Crystal; Symmetry; Case; Functional; Remark; Result; experiment
TaNb6; I4/mmm; -; PET-MAD-S 1.6 (machine-learned potential); -; energy of formation 0.00 eV per atom; -
Cr2TiTaN4; Cm; -; mBEEF; doubtful: it includes the strain energy of another functional's geometry; energy of formation -1.02 eV per atom; -
Li2SiSe3; Cc; -; DFT-PBEsol; -; mean distance from the Li site to its 4 nearest neighbours 2.552 Å; -
MgHg2SSe2; P3m1; in the MgCd2SSe2 lattice; vdW-DF-cx; -; density of states within about 0.2 eV of the Fermi level 0.336 states/eV per atom; -
ordered PbSe0.5S1.5; Pma2; -; PET-MAD-S 1.6 (machine-learned potential); -; energy of formation -0.41 eV per atom; -
Mg6Si2NF; Fm-3m; biaxially strained by +1.6% in the (111) plane, cell otherwise fixed; BLYP; -; calculated band gap 0.00 eV; -
ZrTaSn2S8; P2/m; (100) plane strained biaxially by +1.2%; SCAN+rVV10; -; "density of states within about 0.4 eV of the Fermi level 0.203 states/eV per atom; energy relative to the unstrained cell 1.659 meV/atom; mean in-plane stress, positive in tension 0.901 GPa"; -
Se2I; C2/m; -; rev-vdW-DF2; -; "density 5.023 g/cm³; mean distance to the nearest neighbour 2.652 Å; lattice constant a 14.05 Å; lattice constant b 3.823 Å; lattice constant c 7.684 Å; β of the conventional cell 114.2 °"; -
1T-PtSe2; P-3m1; -; PET-OMAD-S (machine-learned potential); -; volume 19.8 Å³ per atom; volume 20.18 Å³/atom (diffraction)
Ca3Al3Sn2NbO14; P321; -; DFT-HSE06; doubtful: it includes the strain energy of another functional's geometry; energy of formation -2.67 eV per atom; -
Fe2Co3PtNi2; Cmmm; -; DFT-PBEsol; -; "density 11.08 g/cm³; mean distance to the nearest neighbour 2.475 Å; lattice constant a 7.144 Å; lattice constant b 7.168 Å; lattice constant c 3.518 Å; mean distance from the Pt site to its 12 nearest neighbours 2.543 Å"; -
SnGe2O3; P2_1/m; -; r2SCAN+rVV10; -; energy of formation -1.25 eV per atom; -
Al7P2As3Sb2; Cm; -; DFT-r2SCAN; -; "density 3.574 g/cm³; mean distance to the nearest neighbour 2.452 Å; lattice constant a 29.13 Å; lattice constant b 4.072 Å; lattice constant c 5.747 Å; β of the conventional cell 101.4 °"; -
ordered Ga0.5In0.5P0.5As0.5; Pmm2; -; MACE-MPA-0 (machine-learned potential); -; volume 25.1 Å³ per atom; -
Ni3AuIn2; P6/mmm; -; DFT-r2SCAN; -; "lattice constant a 5.141 Å; lattice constant c 4.364 Å; density 10.02 g/cm³; mean distance to the nearest neighbour 2.593 Å; shortest distance from Au to its first shell of neighbours 2.571 Å; longest distance from Au to its first shell of neighbours 2.571 Å"; -
Sr3SiO; Pnma; -2.4% biaxial strain in the (001) plane; MACE-MPA-0 (machine-learned potential); -; "energy relative to the unstrained cell 9.336 meV/atom; mean in-plane stress, positive in tension -2.522 GPa"; -
BaCrO4; I4_1/a; P = 10 GPa; CHGNet 0.3.0 (machine-learned potential); -; volume 14.3 Å³ per atom; BaCrO4 (Pnma) at ambient pressure: volume 15.38 Å³/atom (diffraction)
Ba2Si3O8; P2_1; (001) plane strained biaxially by +0.75%; HSEsol+SOC; -; calculated smallest direct gap 6.147 eV; -
InS; Pnnm; +1.5% strain applied along the [100] axis; GLLB-SC; -; calculated band gap 3.01 eV; unstrained InS (β, orthorhombic, Pnnm): band gap 2.07 eV (indirect)
CuBeSe2; I-42d; -1% uniaxial strain along [110]; PBEsol+DMFT; -; "largest lasting moment of a d shell in the paramagnet 0.034 μB; largest instantaneous moment of a d shell 0.454 μB; mass enhancement of the quasiparticles 1.017"; -
C9H7P3; P-1; (001) plane strained biaxially by -1%; rVV10; -; volume 12.8 Å³ per atom; -
Ca2Ag5Al2; P4/mmm; -; rSCAN; doubtful; density of states within about 0.2 eV of the Fermi level 0.457 states/eV per atom; -
Cu4CdSnS6; P2/m; -; PET-OMat-S (machine-learned potential); -; "shear modulus (Hill average) 27.74 GPa; Young's modulus (Hill average) 73.96 GPa; Poisson's ratio (Hill average) 0.333; longitudinal speed of sound in a polycrystal 4.544 km/s; transverse speed of sound in a polycrystal 2.272 km/s; elastic Debye temperature 292.5 K"; -
HfCoNiSi3; R3m; (0001) plane strained biaxially by +0.5%; r2SCAN-L; -; density of states within about 0.2 eV of the Fermi level 0.335 states/eV per atom; -
MgTiZn; P4/nmm; -; DFT-r2SCAN; -; "density 4.353 g/cm³; mean distance to the nearest neighbour 2.748 Å; lattice constant a 3.181 Å; lattice constant c 10.37 Å; mean distance from the Ti site to its 13 nearest neighbours 2.919 Å"; -
C14H24Si2; C2/m; -; HSE06+BSE; -; "binding energy of the lowest direct exciton 2.519 eV; refractive index at 589 nm with excitons 1.745"; -
Zr3Mo13; Amm2; in the V3Mo13 lattice; DFT-r2SCAN; -; calculated band gap 0.00 eV; -
NaMnSb2; P4/nmm; -; LAK; -; net moment 0.00 μB per atom; -
Mo2IrCo2Pt3; Pmm2; -; DFT-HSE06; -; "density of states within about 0.2 eV of the Fermi level 0.462 states/eV per atom; spin polarisation near the Fermi level 25.10 %; largest spin moment on one atom 2.370 μB"; -
Co2PtPd; P4/mmm; -1% strain applied along the [001] axis; EAM (force field); -; volume 13.0 Å³ per atom; -
CrZn; P4/nmm; magnetic configuration: parallel; DFT-PBEsol; -; calculated band gap 0.00 eV; -
VCu7; Fm-3m; -; optB86b-vdW; -; net moment 0.36 μB per atom; -